Calculated properties

Ga5P4Sb (Cm) by HSE => calculated band gap 1.48 eV
Sn6Si3Ge (R3m), 3 GPa by r2SCAN+SOC => calculated band gap 0.00 eV
Ca2Ga3Al (Cm) by HSE12 => calculated band gap 0.00 eV
4H-SnS2 (P63mc) by rev-vdW-DF2 => calculated band gap 0.98 eV; vs experiment: band gap 2.22 eV (4-layer polytype, optical absorption)